DFT results

Compound, Space group, Case, Functional, Remark, Result, observed
La₂H₄BrCl, P2/m, -, rev-vdW-DF2, -, mh* (harmonic average over directions) 0.562 mₑ; excess enthalpy over a mechanical mixture of R3̄m LaH₂Br and R3̄m LaH₂Cl 0.625 meV per atom, -
(100)-oriented perovskite SrIrO₃ surface, Pnma, 5.6 Å film, PBEsol, -, computed E_gap 0.00 eV, "bulk SrIrO3 (Pnma): band gap 0 eV (a metal, no gap)"
(101̄0)-oriented Sc₃Ga surface, P6₃/mmc, 10.7 Å film, LDA, doubtful: it includes the strain energy of another functional's geometry, surface energy 1.50 J m-2, -
HfZrVS₆, R3, "neutral vanadium vacancy, 36-atom cell", PBEsol+DMFT, -, largest long-lived d-shell local moment in the paramagnetic state 0.133 μB; largest equal-time local magnetic moment of any d shell 1.734 μB, -
BaCu₂GaS₄, I4̄2m, "neutral interstitial carbon, 32-atom cell", HISS, -, "near-Fermi-level density of states (DOS, window half-width ≈ 0.4 eV) 0.229 states/eV per atom", -
Cu₃Ga₈Ge₄, C2, -, LDA, doubtful: it includes the strain energy of another functional's geometry, excess enthalpy over a mechanical mixture of P3121 CuGe₄ and P3121 CuGa₄ -31.22 meV per atom, -
Ti3Nb2Ru5, P-1, "Zr substituting for Nb, 1 in 6", r2SCAN, -, "near-Fermi-level density of states (DOS, window half-width ≈ 0.4 eV) 0.582 states/eV per atom", -
TaNi₂P₂, P3̄m1, -, TM, doubtful: it includes the strain energy of another functional's geometry, formation energy from the elements -0.65 eV/atom, -
Sc₃HfAl₈, Cm, "neutral antisite hafnium on the scandium sublattice (next to 12 Al and 4 Sc), 36-atom cell", r²SCAN+D3(BJ)+SOC, -, "near-Fermi-level density of states (DOS, window half-width ≈ 0.4 eV) 0.416 states/eV per atom", -
zinc metasilicate ilmenite, -, "zinc-site antimony, 1 in 8", HSE06, doubtful: it includes the strain energy of another functional's geometry, substitutional energy 5.96 eV, -
Ag₈Cu₈PO₁₁, C222, -, HSE06, "doubtful: the cells may be in different spin or electronic states, so their differences needn't come from the stated change", "near-Fermi-level density of states (DOS, window half-width ≈ 0.4 eV) 0.221 states/eV per atom", -
(110)-oriented MgScZr₂ surface, P4mm, 4.5 Å film, MVS, -, "near-Fermi-level density of states (DOS, window half-width ≈ 0.2 eV) 1.058 states/eV per atom", -
CaPb₂Te₃, -, "(010)-oriented film, about 10 Å thick", r2SCAN, -, EA 3.35 eV, -
Ga₂Se₅, C2/m, -, HSE06+D3, -, V/N 25.9 Å^3/atom, -
Zn₂GeSiN₄, I4̄, "germanium-site bismuth, 1 in 4", WC, "doubtful: the moment doesn't fit the electron count, so bands are partly filled on this k-mesh", net spin magnetic moment per cell 0.779 μB; largest atomic spin magnetic moment 0.116 μB, -
(001)-oriented HfCoGe surface, Pnma, 7.1 Å film, vdW-DF-C09, -, "near-Fermi-level density of states (DOS, window half-width ≈ 0.2 eV) 0.733 states/eV per atom", -
(001)-oriented NiAl₁₂ surface, Im3̄, 11.2 Å film, PBEsol, doubtful, "near-Fermi-level density of states (DOS, window half-width ≈ 0.2 eV) 0.400 states/eV per atom", -
Mg₃Au₂Zn, P4/mmm, "gold-site mercury, 1 in 16", PBEsol, -, substitutional energy 0.66 eV, -
(112̄0)-oriented InAlTe₂ surface, R3m, 6.1 Å film, r2SCAN, -, surface energy 0.22 J m-2, -
Ni5GaAs, P4/mmm, "Si substituting for As, 1 in 4", PBEsol, -, "near-Fermi-level density of states (DOS, window half-width ≈ 0.4 eV) 0.621 states/eV per atom", -
WOs₂Sn, P4/mmm, -, PET-OMAD-S (machine-learned potential), -, V/N 15.7 Å^3/atom, -
EuHg₃, -, "(0001)-oriented film, about 8 Å thick, with Y for the outermost Eu", PBEsol, doubtful, "near-Fermi-level density of states (DOS, window half-width ≈ 0.2 eV) 1.218 states/eV per atom", -
(100)-oriented Na₂PtSe₂ surface, Cmc2₁, 7.4 Å film, r²SCAN+rVV10, -, EA 3.35 eV, -
NpSeO₅, P2₁/m, "nanosheet, 2 layers", rVV10, -, mean interlayer distance 5.300 angstrom, -